Computed values

monoclinic InNbO4 (indium niobate) (P2/c, No. 13) by HSE06 → theoretical VBM–CBM gap 4.81 eV
trigonal FISn (P3m1, No. 156) by r2SCAN → theoretical VBM–CBM gap 2.19 eV
trigonal CaTa2O6 (calcium metatantalate) (P-31m, No. 162) by HSE06 → theoretical VBM–CBM gap 5.92 eV; vs experiment: CaTa2O6 (phase not stated): band gap 4.0 eV
K2Pd3Te4 (Fmmm) by HSE06 → theoretical VBM–CBM gap 0.60 eV
rhombohedral SbAs (antimony arsenide) (R3m, No. 160) by r²SCAN+rVV10 → theoretical VBM–CBM gap 0.00 eV; vs experiment: band gap 0 eV (metallic, no gap)
tetragonal AgCdSe2Tl (I-4m2, No. 119) by an optimally tuned hybrid with spin-orbit coupling → theoretical VBM–CBM gap 1.47 eV
hexagonal AgIn3Mg3Pd2 (P-62m, No. 189) by PBE → theoretical VBM–CBM gap 0.00 eV
Al2TeO6 (P-31m) by HSE06 → theoretical VBM–CBM gap 3.60 eV
Rb2CuVS4 (Fddd) by HSE06 → theoretical VBM–CBM gap 2.32 eV
rhombohedral DyNaO6Ti2 (R3, No. 146) by HSE06 (remark: 4f levels left out) → theoretical VBM–CBM gap 4.57 eV
trigonal AlGaSi4Y3 (P3m1, No. 156) by PBEsol → theoretical VBM–CBM gap 0.00 eV
monoclinic PS (C2/m, No. 12) by HSE06+D3 → theoretical VBM–CBM gap 1.39 eV